crystal; symmetry; experimental value; theory; remark; result
AlZr3; Pm-3m; -; BEEF-vdW; -; net magnetic moment μ 0.00 μ_B/atom
galenobismutite (Bi2PbS4); -; volume 25.03 Å³/atom (diffraction); revPBE; it relaxed far from the starting structure; volume 28.2 A^3/atom